First-principles data

formula; space group; theory; remark; result; lab value
Ca2SiO4; #15; r2SCAN; -; "hole mass 11° off the a-axis 2.6 m0; mh* along b 5.7 m0; hole effective mass at 11° from the normal to the ab plane 6.4 m0"; -
Ti5Si3; #193; r2SCAN; -; bulk modulus B 148 GPa; bulk modulus = 140 GPa (single crystal, Hill average of elastic constants measured by resonance)
La8GeP3Te4; #166; r2SCAN+rVV10; -; "distance between the nearest lanthanum and phosphorus atoms 3.01 Å; distance between the nearest lanthanum and germanium atoms 3.03 Å; distance between the nearest lanthanum and tellurium atoms 3.26 Å"; -
KBe2ScF8; #12; r2SCAN; -; mh* along b 9.5 m0; -
Mn3NiPt4; #65; r2SCAN; metallic, and in good metals electrons carry most of the heat; "Pugh ratio (K/G) 2.09; longitudinal sound velocity vL 4.61 km s⁻¹; shear sound velocity 2.49 km s⁻¹; mean sound velocity vm 2.78 km s⁻¹; Debye temperature 341 K; lower limit of lattice thermal conductivity 0.91 W m-1 K-1"; -
La5Si2Sb; #140; r2SCAN; -; "normalized volume derivative of the magnetic moment, (V/M)(dM/dV) 1.02; B 50.0 GPa"; -
W2B; #140; r2SCAN; -; "ε2^inter(3 eV) 18; ε2^inter(5 eV) 14"; -
Zr5Pb3Ge; #193; r2SCAN; -; "ε2^inter(3 eV) 17; ε2^inter(5 eV) 13"; -
Ba2ZnSn2; #12; r2SCAN; -; absorptive part ε2 of the interband dielectric function averaged from 800 to 2500 nm 15; -
Zr9Co7In14; #225; r2SCAN; -; "G-modulus 55.1 GPa; modulus of elasticity in tension 141 GPa; Poisson coefficient 0.28; ρ 8.06 g/cm3; B 107 GPa; universal anisotropy index (5G_V/GR + KV/KR − 6) 0.01"; -
Rb3LaSb2O8; #164; r2SCAN shifted to the HSE06 gap; -; "refractive index for 589 nm light polarised normal to the c axis 1.74; refractive index nc at 589 nm 1.80"; -
TiSe2; #166; r2SCAN+rVV10; -; "titanium electric field gradient (Vzz) -2.20 ×10²¹ V/m²; quadrupole asymmetry parameter for titanium 0.00; modulus of the titanium nuclear quadrupole coupling e²Qq/h 13.1 MHz; maximum titanium nuclear quadrupole resonance (NQR) frequency 2.81 MHz; selenium electric field gradient (Vzz) -4.12 ×10²¹ V/m²; quadrupole asymmetry parameter for selenium 0.00"; -
N2SeS2O2; C2/c; r2SCAN+rVV10; -; "distance between the nearest sulfur and oxygen atoms 1.47 Å; distance between the nearest nitrogen and sulfur atoms 1.53 Å; distance between the nearest nitrogen and selenium atoms 1.82 Å"; -
LiYCu2P2; P-3m1; r2SCAN; -; product of resistivity and electron mean free path along the least favourable axis 94.7 ×10⁻¹⁶ Ω m²; -
Ba2AgZn4In3; P-4m2; r2SCAN; -; "distance between the nearest silver and zinc atoms 2.73 Å; distance between the nearest zinc and indium atoms 2.73 Å; distance between the nearest barium and zinc atoms 3.62 Å"; -
ZrRhZnAl; #216; r2SCAN; -; "Zr 4d contribution to N(EF) in states per eV per Zr atom 0.50; Rh 4d contribution to N(EF) in states per eV per Rh atom 0.30; Zn 3d contribution to N(EF) in states per eV per Zn atom 0.015; Al 3p contribution to N(EF) in states per eV per Al atom 0.18"; -